hybrid DFT (HSE06) gives the (100) surface of Cd3Zn3S4Se2 (C2) (6.0 Å film) an EA of 3.5 eV.

hybrid DFT (HSE06) gives Ba3Hf3As2P4 (P-1) a formation enthalpy of -1.3 eV per atom.

PBEsol+DMFT gives a neutral S vacancy (site 1 of 10) in V3S5 (P1) (32-atom cell) a max. long-lived d moment (PM state) of 2.421 Bohr magnetons and a maximum equal-time d-shell moment of 2.715 Bohr magnetons.

vdW-DF2 predicts that a neutral O vacancy (site 2 of 4) in FeAsO4 (P-1) (36-atom cell) has a calculated max. energy gap near E_F of 0.462 eV and a calculated gap between the highest occupied and lowest unoccupied levels of 0.462 eV.

vdW-DF2 gives Hf substituting for vanadium (site 1 of 2) in V₂Nb₂SrO₁₁ (Cm, No. 8) (1 out of 4) (remark: doubtful) a calculated max. energy gap near E_F of 1.939 eV. Experiment gives undoped V2Nb2SrO11 (Cm) a band gap of 2.01 eV (powder, UV-vis diffuse reflectance).

hybrid DFT (HSE06) predicts that the (11-20) surface plane of Co₂VSi₃ (R3m, No. 160) (d_slab = 7.5 Å) (remark: doubtful: it includes the strain energy of another functional's geometry) has a surface energy of 2.3 J/m2.

hybrid DFT (HSE06) predicts that AlTi₄ (Imma, No. 74) has a calculated E_g of 0.0 eV.

DFT-PBEsol predicts that the (110) surface of AgAuPdSn (F-43m) (9.2 Å film) has a vacuum work function of 4.6 eV.